With r2SCAN with spin–orbit coupling, we obtain for FrCl3 (#62) a r2SCAN+SOC band gap of 2.76 eV.

Calculations on Sr3SnBr8 (C222) with r2SCAN with spin–orbit coupling yield a r2SCAN+SOC band gap of 3.64 eV.

With r2SCAN with spin–orbit coupling, we obtain for Rb2Pb2Ge2O7 (P-3m1) a r2SCAN+SOC band gap of 3.59 eV.

With r2SCAN with spin–orbit coupling, we obtain for ikaite (CaCO3·6H2O) a r2SCAN+SOC band gap of 5.72 eV.

Calculations on Rb2NaZn2H5C4O14 (#14) with r2SCAN with spin–orbit coupling yield a r2SCAN+SOC band gap of 5.01 eV.

With r2SCAN with spin–orbit coupling, we obtain for BiAg5Te4 (#59) a r2SCAN+SOC band gap of 0.17 eV.

With r2SCAN with spin–orbit coupling, we obtain for GaRbS2 (#15) a r2SCAN+SOC band gap of 3.23 eV.

Calculations on ZnN4H8Te (#4) with r2SCAN with spin–orbit coupling yield a r2SCAN+SOC band gap of 3.45 eV.

With r2SCAN with spin–orbit coupling, we obtain for Zn3PBr2F (#6) a r2SCAN+SOC band gap of 2.22 eV.

With r2SCAN with spin–orbit coupling, we obtain for ScAgS2 (#156) a r2SCAN+SOC band gap of 1.80 eV.

Calculations on BiSrRbCl6 (#163) with r2SCAN with spin–orbit coupling yield a r2SCAN+SOC band gap of 3.52 eV.

Calculations on ordered LiTa0.25Nb0.75O3 (#146) with r2SCAN with spin–orbit coupling yield a r2SCAN+SOC band gap of 3.95 eV. Experimentally, LiTa0.25Nb0.75O3 (alloy, R3c) has a band gap of 4.1 eV (diffuse reflectance).

With r2SCAN with spin–orbit coupling, we obtain for Sr5Ge2N6 (#15) a r2SCAN+SOC band gap of 1.86 eV.

Calculations on ordered Cs0.375Rb0.5K0.125F (#166) with r2SCAN with spin–orbit coupling yield a r2SCAN+SOC band gap of 6.14 eV.

Calculations on TlCsGeS3 (#2) with r2SCAN with spin–orbit coupling yield a r2SCAN+SOC band gap of 2.13 eV.

Calculations on BaHgF4 (C2/c) with r2SCAN with spin–orbit coupling yield a r2SCAN+SOC band gap of 3.06 eV.